Simulation summary

Compound	Symmetry	System	measured	Theory	V/N [A^3/atom]
HfNbMo2	P4/mmm	-	-	TPSS	17.4
BeCd₃Te₃S	Cm, No. 8	-	-	r²SCAN	28.9
YAu₂Ge₂	I4/mmm, No. 139	-	-	OFR2	19.4
Cu₃TaS₃Te	R3m, No. 160	-	-	HSE	22.9
Cd₂BiSbO₆	R3̄, No. 148	-	-	SCAN+rVV10	13.6
Ba₂TiSnO₆	Fm3̄m, No. 225	P = 1.5 GPa	-	r²SCAN	13.3
zincblende mercury selenide	-	(110) plane strained biaxially by -1%	unstrained HgSe (F-43m): volume = 28.07 Å³/atom (diffraction)	Stillinger-Weber (force field)	27.9
copper selenophosphate (Cu₃PSe₄)	P4̄3m, No. 215	(001) plane strained biaxially by -0.5%	unstrained Cu3PSe4 (Pmn21): volume = 20.39 Å³/atom (diffraction)	SevenNet-l3i5 (machine-learned potential)	21.0